{"compound": "Mg2ZnTe3", "space_group": "Cc", "method": "AMSET without the carriers' screening of phonons (r2SCAN's bands fitted to HSE06's, with spin-orbit coupling)", "Fröhlich scattering fraction for electrons in the impurity-free crystal at 300 K [%]": 97, "ratio of the maximum n-type power factor along the best axis to the worst-axis power factor at the same carrier concentration (AMSET, 300 K)": 1.1, "peak n-type thermoelectric power factor S²σ at 300 K along the most favorable axis, from AMSET [μW/(cm K²)]": 3.0, "electron conductivity σn at 300 K (10¹⁹ electrons/cm³, AMSET) [S/cm]": 229, "μn from AMSET at 300 K and 10¹⁹ electrons/cm³ [cm² V⁻¹ s⁻¹]": 143}
{"compound": "AgIn2AsTe2", "space_group": "I-4m2", "method": "HSE06+D3", "theoretical smallest direct gap [eV]": 0.65, "theoretical electronic band gap Eg with SOC included [eV]": 0.45, "mass per unit volume [g/cm^3]": 6.05, "ΔE vs. competing phases [meV per atom]": 12}
{"compound": "Ag2CdSiSeS3", "space_group": "Cm", "method": "DD-RSH-CAM with spin-orbit coupling", "theoretical energy gap [eV]": 2.3}
{"compound": "Rh₂TiSn", "space_group": "I4/mmm, tetragonal", "method": "r2SCAN meta-GGA", "volume per atom [Å^3/atom]": 16}
{"compound": "Mg₃WO₆", "space_group": "R-3, rhombohedral", "system": "temperature: 300, mass of: Mg, mass: 58.7", "method": "Boltzmann equation in r2SCAN+U, with Mg's mass set to 58.7", "orientation-averaged phonon thermal conductivity at 300 K from the Boltzmann transport equation using r²SCAN+U and a modified mass for one element [W m-1 K-1]": 3.13, "lattice thermal conductivity along the most conductive direction at 300 K from the Boltzmann transport equation (r2SCAN+U, atomic mass of one element changed) [W m-1 K-1]": 3.27, "minimum over directions of the lattice thermal conductivity κl at 300 K from r2SCAN+U Boltzmann transport with mass substitution on one element [W m-1 K-1]": 2.85, "κL,max/κL,min at 300 K with the mass of one element modified (r²SCAN+U, BTE)": 1.15, "average κL without isotope scattering at 300 K (r2SCAN+U BTE, one element's mass changed) [W m-1 K-1]": 3.14, "mean phonon Γ/ω at 300 K (r2SCAN+U BTE, atomic mass of one species altered) [%]": 4.21}
{"compound": "ZnSb₄O₉", "space_group": "P2/c, monoclinic", "method": "HSE06 hybrid DFT", "theoretical smallest direct gap [eV]": 3.72, "mass per unit volume [g/cm^3]": 6.24, "ΔE vs. competing phases [meV per atom]": 103}
{"compound": "fingerite (Cu₁₁V₆O₂₆)", "experiment": "Cu11V6O26 (P-1): band gap = 1.83 eV (film, spectroscopic ellipsometry)", "method": "r2SCAN+U", "theoretical energy gap [eV]": 1.1}
{"compound": "BaIrIn₆", "space_group": "P4/mmm, tetragonal", "method": "Meep, on r2SCAN", "wire-grid PER at 193 nm [dB]": 9.3, "transmission of the wire grid at 193 nm [%]": 26}